Calculations on GeSi₉ (Imm2, No. 44) with GGA-PBEsol yield a volume of 20.3 Å³/atom. Calculations on PtAl₄ (Ccce, No. 68) with revTPSS yield a volume of 17.3 Å³/atom. Calculations on HfNb₃O₈ (Immm, No. 71) with GGA-PBEsol yield a volume of 11.9 Å³/atom. Calculations on LiHgVF6 (P-31c) with PBE+U yield a volume of 13.4 Å³/atom. As measured, CdO (Fm-3m) has a volume of 12.95 Å³/atom (diffraction). With GGA-PBEsol, we obtain for wurtzite CdO a volume of 16.2 Å³/atom. Calculations on HfZrN₂ (P4/mmm, No. 123) with RPBE yield a volume of 12.1 Å³/atom. Calculations on InGaSb₂ (P3m1, No. 156) with PET-MAD-S 1.6+D3(BJ) (machine-learned potential) yield a volume of 31.4 Å³/atom. Calculations on Ba2ZrMoO6 (Fm-3m) (-1.2% uniaxial strain along [111]) with GGA-PBEsol yield a volume of 13.8 Å³/atom. With r²SCAN, we obtain for Ir₂PtPdSi₄ (Pm, No. 6) a volume of 14.6 Å³/atom. Calculations on Ba₂SnTiO₆ (P4/mmm, No. 123) (-1% biaxial strain in the (110) plane) with PET-OMat-S (machine-learned potential) yield a volume of 13.7 Å³/atom. Experiment gives Ba2LaRuO6 (P-1) at ambient pressure a volume of 15.59 Å³/atom (diffraction). With GGA-PBE, we obtain for Ba₂LaRuO₆ (R-3, No. 148) (at 2.5 GPa) a volume of 15.7 Å³/atom. Calculations on In₂GaAlSbAs₃ (Pmm2, No. 25) (-1% uniaxial strain along [010]) with PW91 yield a volume of 27.9 Å³/atom.